{"formula": "cubic NaMgAs", "sg": "F4̄3m", "xc": "AM05", "volume [Å³ per atom]": 23.0, "measured": "NaMgAs (P4/nmm): volume 23.18 Å³/atom (diffraction)"}
{"formula": "rhombohedral Au₃AgZn₄", "sg": "R3̄m", "xc": "hybrid DFT (HSE06)", "remark": "without LO-TO splitting", "highest zone-center phonon frequency [cm⁻¹]": 156}
{"formula": "hexagonal Pd₂Cu₃In₃", "sg": "P6̄2m", "case": "keeping the Pd₂Au₃In₃ lattice", "xc": "SOGGA11", "density of states within about 0.2 eV of the Fermi level [states/eV per atom]": 0.254}
{"formula": "trigonal LuAlWO₆", "sg": "P312", "case": "keeping the LaAlWO₆ lattice", "xc": "DFT (LDA)", "calculated smallest direct gap [eV]": 3.034}
{"formula": "cubic ZrO2", "sg": "Fm-3m", "xc": "MACE-MPA-0 (machine-learned potential)", "highest zone-centre vibration of the computed cell [cm⁻¹]": 644.8}
{"formula": "hexagonal caesium bromide (CsBr)", "sg": "P6₃/mmc", "case": "input structure: wurtzite (B4)", "xc": "GW (G₀W₀@HSE06)", "calculated smallest direct gap [eV]": 6.986, "measured": "CsBr (CsCl type, Pm-3m): band gap 7.3 eV (mostly low-temperature values)"}
{"formula": "monoclinic InHgBi₂Sb₂", "sg": "Pm", "xc": "DFT (r2SCAN)", "lowest optical phonon at the zone centre (negative if imaginary) [cm⁻¹]": 31.93}
{"formula": "Cd2STe", "sg": "P-4m2", "xc": "Stillinger-Weber (force field)", "volume [Å³ per atom]": 29.1}
{"formula": "tetragonal Au₂Cu₂SnSb", "sg": "I4mm", "case": "ε_biax = +1% in the (001) plane", "xc": "hybrid DFT (HSE06)", "remark": "doubtful", "energy relative to the unstrained cell [meV/atom]": 1.288}
{"formula": "tetragonal LiZrPdGa", "sg": "I4̄m2", "xc": "DFT (PBEsol)", "remark": "doubtful", "static dielectric constant": 27.2}
{"formula": "monoclinic Nb₂Ni", "sg": "C2/m", "xc": "hybrid DFT (HSE06)", "calculated band gap [eV]": 0.00}
{"formula": "triclinic K₃ZnF₆", "sg": "P1̄", "xc": "DFT (r2SCAN)", "remark": "doubtful: a missing or small moment may come from starting with too little spin, or none", "calculated band gap [eV]": 0.00}
{"formula": "monoclinic YLuTi₂N₂O₄", "sg": "C2", "xc": "r2SCAN+D3(BJ)-ATM", "remark": "doubtful: the cell and its end members may not have kept one structure", "energy of mixing from YTiNO2 and LuTiNO2 in the I212121 structure [meV/atom]": -0.025}
{"formula": "monoclinic gallium(II) telluride (GaTe)", "sg": "Cm", "xc": "DFT (LDA)", "highest zone-centre vibration of the computed cell [cm⁻¹]": 289.1}
{"formula": "tetragonal NbGeAs", "sg": "P4/nmm", "xc": "hybrid DFT (HSE06)", "density of states within about 0.2 eV of the Fermi level [states/eV per atom]": 0.202}
{"formula": "orthorhombic Sn₂SiC₃", "sg": "Imm2", "xc": "hybrid DFT (HSE06)", "remark": "doubtful: it includes the strain energy of another functional's geometry", "energy of mixing from SiC and SnC in the F-43m structure [meV/atom]": 62.74}
{"formula": "trigonal GaInAl₂O₆", "sg": "P3̄m1", "xc": "r2SCAN+rVV10", "mean electron effective mass [electron masses]": 0.30}
{"formula": "CsWBr6", "sg": "R-3m", "xc": "mBEEF", "volume [Å³ per atom]": 36.9}
{"formula": "orthorhombic NbNi₃", "sg": "Pmmn", "case": "ε_biax = +0.8% in the (010) plane", "xc": "DFT (PBEsol)", "lowest optical phonon at the zone centre (negative if imaginary) [cm⁻¹]": 139.5}
{"formula": "orthorhombic Ti₄CuAg", "sg": "Cmmm", "xc": "DFT (r2SCAN)", "formation energy [eV per atom]": -0.07}
{"formula": "K3Bi3TeS2Se3", "sg": "Cm", "xc": "hybrid DFT (HSE06)", "remark": "doubtful: it includes the strain energy of another functional's geometry", "energy of mixing from KBiSSe and KBiTeSe in the R3m structure [meV/atom]": 16.01}
{"formula": "trigonal CaMg₂Bi₂", "sg": "P3̄m1", "case": "+1.5% (0001) biaxial strain, out-of-plane dimension fixed", "xc": "vdW-DF3-opt2", "energy relative to the unstrained cell [meV/atom]": 3.867, "mean in-plane stress, positive in tension [GPa]": 1.365}
{"formula": "cubic MgAuIn", "sg": "F4̄3m", "xc": "MS2", "formation energy [eV per atom]": -0.42}
{"formula": "Cu2GaAlTe4", "sg": "I-4", "xc": "DFT (LDA)", "formation energy [eV per atom]": -0.26}